Measurements on unstrained SiO2 (P42/mnm) find an optical gap of 8.75 eV (single crystal, 290 K, optical absorption threshold). We ran SOGGA11-X on quartz (SiO2) in P3221, No. 154 (uniaxial strain ε = +0.5% along [0001]) and found that its calculated smallest direct gap is 9.940 eV.

Measurements on Mg0.5Zn0.5O (alloy, P63mc) find a band gap of 4.5 eV (film). When ordered Mg0.5Zn0.5O in Cmmm, No. 65 (+0.75% (001) biaxial strain) is calculated with DFT-HSE06, the calculated smallest direct gap is 3.795 eV.

When TiCdCu2S2Se2 in Fmm2, No. 42 is calculated with DFT-HSE06, the calculated smallest direct gap is 1.728 eV.

We ran optB88-vdW on BiLuO3 in R-3, No. 148 (6 GPa) and found that its calculated smallest direct gap is 2.005 eV.

When Ga5InN6 in P3m1, No. 156 is calculated with DFT-HSE06, the calculated smallest direct gap is 1.990 eV.

When SiSSe in C2/m, No. 12 (2 GPa) is calculated with HSE06+D3, the calculated smallest direct gap is 3.584 eV.

When ordered Ga0.5Al0.5Sb in P2/m, No. 10 is calculated with DFT-HSE06, the calculated smallest direct gap is 0.529 eV.

When PbSi4O9 in C2 is calculated with DFT-HSE06, the calculated smallest direct gap is 4.965 eV.

We ran HISS on ZnInTlSiTe4 in I222, No. 23 (uniaxial strain ε = +0.5% along [100]) and found that its calculated smallest direct gap is 0.696 eV, its energy relative to the unstrained cell is 0.145 meV/atom and its uniaxial stress, positive in tension is 0.297 GPa.

When AlGa2ScN4 in Pmm2, No. 25 (uniaxial strain ε = +1% along [100]) is calculated with HSE12s, the calculated smallest direct gap is 4.135 eV.

When AuLa2LiO2Se2 in P-4m2, No. 115 (ε_biax = +2.4% in the (001) plane, all other strains zero) is calculated with TM, the calculated smallest direct gap is 1.306 eV.

We ran DFT-r2SCAN on RbN3 in P4/mmm, No. 123 and found that its calculated smallest direct gap is 4.237 eV.

We ran DFT-HSE06 on TlAl2Ir3Mn3Ta3 in Imm2, No. 44 (-1.5% (001) biaxial strain) and found that its calculated smallest direct gap is 1.442 eV, its energy relative to the unstrained cell is 8.673 meV/atom and its mean in-plane stress, positive in tension is -6.393 GPa.

Experiment gives unstrained InCuS2 (chalcopyrite, I-42d) a band gap of 1.53 eV (single crystal, 300 K, spectroscopic ellipsometry). When chalcopyrite InCuS2 (-1% (100) biaxial strain) is calculated with DFT-HSE06, the calculated smallest direct gap is 1.296 eV, the energy relative to the unstrained cell is 1.007 meV/atom and the mean in-plane stress, positive in tension is -0.753 GPa.

When Pb5Se4Te in C2/m (+1.5% uniaxial strain along [001], other dimensions held) is calculated with DFT-r2SCAN, the calculated smallest direct gap is 0.801 eV.

When Hg2Zn4Se4TeS in Cm, No. 8 is calculated with DFT-r2SCAN, the calculated smallest direct gap is 0.234 eV.

We ran DFT-HSE06 on ordered Si0.125Ge0.875 in P-4m2, No. 115 (uniaxial strain ε = -3% along [110]) and found that its calculated smallest direct gap is 1.009 eV, its energy relative to the unstrained cell is 6.865 meV/atom and its uniaxial stress, positive in tension is -3.181 GPa.

We ran MN12-SX on HfNBr in Pmmn, No. 59 and found that its calculated smallest direct gap is 3.413 eV.

When CdSrK2Cl6 in Fm-3m, No. 225 is calculated with optB88-vdW, the calculated smallest direct gap is 4.017 eV.

When Al2NP in Pmc21, No. 26 (12 GPa) is calculated with DFT-HSE06, the calculated smallest direct gap is 1.666 eV.

Experimentally, HfSrO3 (Pnma) has a band gap of 6.1 eV (film, spectroscopic ellipsometry). When HfSrO3 in R-3, No. 148 is calculated with r²SCAN+D3(BJ), the calculated smallest direct gap is 5.267 eV.

When Al2GaP2Sb in I-4m2, No. 119 (uniaxial strain ε = -1.2% along [001]) is calculated with WC, the calculated smallest direct gap is 0.964 eV.

We ran DFT-HSE06 on AlSbO4 in P21, No. 4 and found that its calculated smallest direct gap is 4.974 eV.

When PtK2Te2 in Immm, No. 71 is calculated with DFT-HSE06, the calculated smallest direct gap is 2.165 eV.